- tetragonal KMgBi in P4/nmm: hybrid DFT (HSE06) theoretical band gap Eg 1.00 eV [lab value: band gap = 0.02 eV (single crystal, 5.2 K, scanning tunnelling spectroscopy)]
- orthorhombic VWAsP (011) surface in Pmn2_1: RPBE hydrogen adsorption energy calculated with the RPBE functional -0.84 eV, RPBE adsorption energy of OH -1.08 eV, energy of adsorption of H minus that of OH using the Hammer–Hansen–Nørskov revised PBE (RPBE) functional 0.24 eV